Task: estimate the SevenNet-l3i5 (machine-learned potential) result for SrZnF4 (space group P4/mmm, no. 123).
Answer: V/N 13.8 Å³/atom
Experiment gives SrZnF4 (I41/a) a volume of 14.42 Å³/atom (diffraction).

Q: What does SevenNet-0 (machine-learned potential) give for Hg2Zn2SeSTe2 (space group P3m1, no. 156) (2 + 2 superlattice)?
A: The V/N is 29.3 Å³/atom.

Task: estimate the EAM (force field) result for Fe2Pt4CuNi (space group Pmma, no. 51) (2 + 2 superlattice).
Answer: V/N 12.8 Å³/atom

Q: What does PET-OMAD-S (machine-learned potential) give for HgPbMg2Se4 (space group P3m1) (2 + 2 superlattice)?
A: The V/N is 29.6 Å³/atom.

Q: What does PBE give for TmFe2Si2 (space group I4/mmm, no. 139)?
A: The V/N is 14.9 Å³/atom.

Q: What does rev-vdW-DF2 give for Sn4SSe2Te (space group Pm, no. 6)?
A: The V/N is 28.3 Å³/atom.

Task: estimate the r2SCAN result for AgAuCuIn (space group Pmm2) (1 + 1 superlattice).
Answer: V/N 17.2 Å³/atom

Task: estimate the PBE result for RhNiCu (space group Imm2, no. 44).
Answer: V/N 12.5 Å³/atom

Q: What does PBE give for hexagonal La2O3?
A: The V/N is 16.6 Å³/atom.
Experiment gives La2O3 (Ia-3) a volume of 18.62 Å³/atom (diffraction).

Task: estimate the PBEsol result for In2GaAs2Sb (space group P3m1, no. 156).
Answer: V/N 28.4 Å³/atom

Q: What does PBE give for HfSiO4 (space group F-43m)?
A: The V/N is 23.3 Å³/atom.
As measured, HfSiO4 (I41/amd) has a volume of 10.73 Å³/atom (diffraction).

Q: What does PBEsol give for SnPbSSe (space group P3m1) (3 + 3 superlattice)?
A: The V/N is 26.8 Å³/atom.